Formula & Symmetry & System & Method & Remark & Result & experiment \\
\hline
Sc2AuGa3 & P3m1 & - & OFR2 & - & enthalpy of formation -0.71 eV/atom & - \\
Fe3 Pb1 & P4mm & - & MACE-MPA-0 (machine-learned potential) & not the ground state; doubtful & bulk modulus 137 GPa & - \\
Ge3 Hf1 Nb2 Si3 & C2 & - & r2SCAN+SOC & - & computed energy gap 0.00 eV & - \\
Ba2 Ge1 Se4 & P2₁/m & - & hybrid DFT (HSE06) & - & cell volume per atom 31.6 Å³ per atom & volume = 30.72 Å³/atom (diffraction) \\
Cl6 Hf1 Ru1 & P3̄1m & - & rev-vdW-DF2 & doubtful & effective mass of electrons 1.89 m₀ & - \\
Sc2HfZr2Co2 & P1 & +2% uniaxial strain along [100], other dimensions held & DFT (r2SCAN) & - & E_strained − E_unstrained 3.680 meV atom⁻¹; uniaxial stress (tension positive) 2.801 GPa & - \\
Al1 Co2 Ni1 Pt2 & C2/m & -1.5% uniaxial strain along [001] & DFT-PBEsol & - & electronic DOS in a window of about ±0.2 eV centered on the Fermi energy 1.078 states/eV per atom; spin polarisation in the vicinity of the Fermi level -56.23 %; largest local magnetic moment (spin contribution) 1.480 μB; E_strained − E_unstrained 2.447 meV atom⁻¹; uniaxial stress (tension positive) -4.230 GPa & - \\
B1 C1 Hf4 & I4₁md & on the lattice of Hf4CN & hybrid DFT (HSE06) & - & electronic DOS in a window of about ±0.4 eV centered on the Fermi energy 0.511 states/eV per atom & - \\